We ran r2SCAN+U, harmonic on O3V2 [Pbcn] and found that its lowest optical phonon at Γ (negative if imaginary) by r2SCAN+U is -292 cm⁻¹, its highest phonon at Γ without the LO shift by r2SCAN+U is 654 cm⁻¹, its lowest phonon among the waves that double the cell (negative if imaginary) by r2SCAN+U is -184 cm⁻¹, its most imaginary phonon (negative, or 0 if there is none) by r2SCAN+U is -292 cm⁻¹ and its top of the phonon spectrum by r2SCAN+U is 661 cm⁻¹.
We ran r2SCAN on In4C4PH12ClF12 [Cm] and found that its shear modulus is 23 GPa and its Young's modulus is 62 GPa.
We ran r2SCAN on NRe3W [P63mc] and found that its net magnetic moment is 0.00 μB/atom.
We ran r2SCAN+rVV10 on GaSe2Tl [C2/c] and found that its formation energy is -0.62 eV/atom.
When Cu2RuS3 [I4/mmm] is calculated with r2SCAN+rVV10, the density is 6.15 g/cm³, the energy above competing phases is 332 meV/atom, the cohesive energy is 4.18 eV/atom and the states at Fermi level is 0.68 per eV per atom.
We ran HSE06 on NiO [P63/mmc] and found that its theoretical band gap is 4.44 eV. As measured, NiO (Fm-3m) has an optical gap of 3.8 eV (at an unstated temperature, by optical reflectance).
When Hf2Ni2O12Ti3 [Pc] is calculated with r2SCAN+U, the net magnetic moment is 0.11 μB/atom.
We ran r2SCAN on Cs4HI3O [P4mm] and found that its net magnetic moment is 0.00 μB/atom.
When CrCuMgSnVZn [C2/m] is calculated with r2SCAN, the volume is 16.1 Å³/atom.
We ran r2SCAN on CTh3Tl [Pm-3m] and found that its formation energy is -0.31 eV/atom.
We ran HSE06 on Cl4CuGa [I-4] and found that its theoretical least direct gap is 3.89 eV.
We ran r2SCAN on Ta2Mo2C3 [P4/nmm] and found that its density is 12.03 g/cm³, its cohesive energy is 7.54 eV/atom and its states at Fermi level is 0.35 per eV per atom.
When Ag2Pd5Si3 [Cmc21] is calculated with r2SCAN, the density is 9.15 g/cm³, the energy above competing phases is 63 meV/atom, the cohesive energy is 4.47 eV/atom and the states at Fermi level is 0.27 per eV per atom.
When CdBeO2 [Pca21] is calculated with r2SCAN, the density is 6.37 g/cm³, the energy above competing phases is 40 meV/atom, the cohesive energy is 4.71 eV/atom and the states at Fermi level is 0.01 per eV per atom.
When Mg2Be2ON2 [R-3m] is calculated with r2SCAN+rVV10, the volume is 8.0 Å³/atom.
When CuO2Pb [Imma] is calculated with HSE06, the mean altermagnetic splitting in HSE06 is 0.053 eV.